Calculated properties

Crystal	Space group	System	Functional	Remark	Result	experiment
ordered Cd₀.₅Zn₀.₅O	R3̄m, No. 166	-	DFT-PBEsol	-	K_0 164 GPa	-
Cd₃S₂Se	P3m1, No. 156	under uniaxial strain of -1% in the [0001] direction	DFT-PBEsol	-	average volume per atom 26 Å³/atom	-
Ge₂SiC	P3m1, No. 156	at a pressure of 12 GPa	LAK	doubtful	N(E) within ~0.2 eV of E_F 0.228 states/eV per atom	-
cubic PbHfO3	Pm-3m	started as Pmmm	DFT-PBE	-	average volume per atom 14 Å³/atom	PbHfO3 (Pbam): volume = 13.97 Å³/atom (diffraction)
K4Cd2CS2	P4/mmm	at 1 GPa	DFT-PBE	-	N(E) within ~0.2 eV of E_F 0.490 states/eV per atom	-
ordered Cd₀.₂₅Zn₀.₇₅O	Amm2, No. 38	-	DFT-PBE	-	ΔH_f -1.3 eV per atom	-
yttrium orthoniobate	P4̄m2, No. 115	at a pressure of 4 GPa	DFT-PBE	-	average volume per atom 11 Å³/atom	YNbO4 (C2/c) at ambient pressure: volume = 12.36 Å³/atom (diffraction)
CsFeSiO4	Pna21	-	PBE+U	-	ΔH_f -2.5 eV per atom	-
TaZr₃Si₈	C222, No. 21	-	DFT-PBE	-	average volume per atom 16 Å³/atom	-
NbTaLi₂O₆	Amm2, No. 38	-	DFT-PBEsol	-	ΔH_f -2.5 eV per atom	-
AgLiF₄	P2₁/c, No. 14	-	PBE+D3(BJ)	doubtful	electron effective mass m* 3.32 m0	-
copper monoxide	P4/nmm, No. 129	-	vdW-DF-C09	doubtful: it relaxed to a cell whose proportions differ from the given one's by over 8%	average volume per atom 11 Å³/atom	CuO (C2/c): volume = 10.13 Å³/atom (diffraction)
Ni₃Co₃FePd	P4mm, No. 99	-	PET-OMat-S (machine-learned potential)	-	ΔH_f 0.0 eV per atom	-
ZnLu₂S₄	Fd3̄m, No. 227	-	HSE06@PBE	-	calculated minimum direct band gap 1.736 eV	ZnLu2S4 (olivine type, Pnma): band gap = 3.7 eV
ordered AlP₀.₅Sb₀.₅	P4̄m2, No. 115	under uniaxial strain of -2.4% in the [100] direction	PBE+D3	-	strain energy 4.577 meV per atom; uniaxial tensile stress (negative in compression) -2.470 GPa	-
scandium orthoaluminate	R3̄c, No. 167	-	PBEsol0	-	calculated energy band gap 6.5 eV	-
CoFe	Pm-3m	-	DFT-PBE	-	K_0 192 GPa	bulk modulus = 188 GPa (300 K)
Ca₂SrF₆	P3̄m1, No. 164	-	SevenNet-l3i5 (machine-learned potential)	-	lowest zone-center optical phonon frequency (negative if imaginary) 89.82 cm⁻¹	-
GaInO₃	R32, No. 155	-	revPBE	-	calculated minimum direct band gap 1.972 eV	GaInO3 (β-Ga2O3 type, C2/m): band gap = 3.3 eV (approximate)
NaLiH2	P4/mmm	-	DFT-PBE	-	ΔH_f -0.2 eV per atom	-
NiCoFe₂	P6̄m2, No. 187	-	MEAM (force field)	-	K_0 194 GPa	-
GaB₃N₃As	Pmm2, No. 25	-	PBE+D3(BJ)	-	ΔH_f -0.2 eV per atom	-
ZnCdSiO₄	Imma, No. 74	-	HSE06@PBE	-	calculated minimum direct band gap 2.789 eV	-
ordered W₀.₃₇₅Mo₀.₆₂₅N	Cm, No. 8	(001) in-plane biaxial strain of -2%	PET-MAD-S 1.6 (machine-learned potential)	-	strain energy 11.73 meV per atom; direction-averaged in-plane stress σ_ip (positive for tension) -9.728 GPa	-